DFT results

r2SCAN+D3(BJ)-ATM gives RbAlBr5Cl in #1 (remark: doubtful) an electron effective mass of 1.69 mₑ.

r2SCAN meta-GGA predicts that ZnCd4In2S8 in #119 has a calculated bandgap energy of 1.6 eV.

AM05 gives LiRu in P-6m2 a cell volume per atom of 13 Å3/atom.

DFT (PBEsol) predicts that Mg2Pd3Si in #166 has a compression modulus of 134 GPa.

r2SCAN meta-GGA gives Z-phase TaCrN in P4/nmm (+0.5% biaxial strain in the (100) plane) (remark: without LO-TO splitting) a highest Γ-point phonon frequency of 584 cm-1.

r2SCAN+rVV10 gives 3R-MoTe2 in #160 (at a pressure of 1.5 GPa) a cell volume per atom of 25 Å3/atom. In the lab, MoTe2 (P63/mmc) at ambient pressure shows a volume of 24.96 Å³/atom (diffraction).

r2SCAN+D3(BJ) predicts that MgMnSi in P4/nmm (remark: not the ground state) has a lowest Γ-point phonon frequency excluding acoustic modes (imaginary reported as negative) of 186.8 cm-1.

DFT (PBEsol) predicts that YNbSe4 in #88 (remark: without LO-TO splitting) has a highest Γ-point phonon frequency of 293 cm-1.

HSE06 hybrid DFT gives FePdNi4 in #216 (remark: doubtful: the run may have ended in a false, metastable or unconverged electronic or spin state) a lowest Γ-point phonon frequency excluding acoustic modes (imaginary reported as negative) of 50.40 cm-1.

DFT (PBEsol) gives KSmSe2 in #166 (remark: without LO-TO splitting) a highest Γ-point phonon frequency of 160 cm-1.

MACE-MPA-0 (machine-learned potential) gives YCoIn2 in #63 a cell volume per atom of 21 Å3/atom.

HSE06 hybrid DFT gives VPdGa2 in #123 a formation energy per atom of -0.5 eV atom⁻¹.

optB88-vdW predicts that Sr2Ca2IBr7 in Cm has a calculated bandgap energy of 4.1 eV.

HSE06 hybrid DFT predicts that Li2GeSSe2 in #36 has a calculated minimum direct band gap of 2.957 eV.

r2SCAN+D3(BJ)-ATM gives K2Na2MgZn3P4 in #42 (+3% strain along the [100] axis, no transverse cell relaxation) a calculated bandgap energy of 1.2 eV.

TASK gives Cu2InAlSe4 in #121 a calculated bandgap energy of 0.9 eV.

r2SCAN meta-GGA gives V2Pd in #69 a D(E) averaged from about 0.2 eV below to about 0.2 eV above E_F of 0.984 states/eV per atom, an average Fermi velocity of 3.263 10⁵ m/s, a direction-averaged Drude plasma frequency of 5.144 eV, a ρ_0λ averaged over transport directions of 7.445 10⁻¹⁶ Ω m² and an E − E(P4/nmm) of 37.99 meV atom⁻¹.

DFT-LDA gives ThCr2Si2-type LaCo2P2 a D(E) averaged from about 0.2 eV below to about 0.2 eV above E_F of 0.822 states/eV per atom, a spin polarization near E_F of 15.98 % and a largest atomic spin magnetic moment of 0.417 Bohr magnetons. Measurements on it find an ordered moment of 0.44 μB (for Co, by neutron diffraction, on a polycrystal).

r2SCAN meta-GGA gives Nb8NiRu3 in C2/m an average distance between Ru and its 8 nearest neighbours of 2.748 Å and an average distance between Ni and its 8 nearest neighbours of 2.734 Å.

r2SCAN meta-GGA gives Na3LiCl4 in Imm2 a formation energy per atom of -2.0 eV atom⁻¹.

HSE12 predicts that Ag2CuAuSb2 in #115 has a calculated bandgap energy of 0.0 eV.

TASK gives CdHg4Zn3Te8 in #160 a calculated bandgap energy of 0.6 eV.

GFN1-xTB (tight binding) predicts that VRh7 in #225 has a compression modulus of 195 GPa.

r2SCAN+D3(BJ) gives KRbTl2O2 in Cm (-2.4% biaxial strain in the (010) plane, other dimensions held) a calculated bandgap energy of 1.6 eV.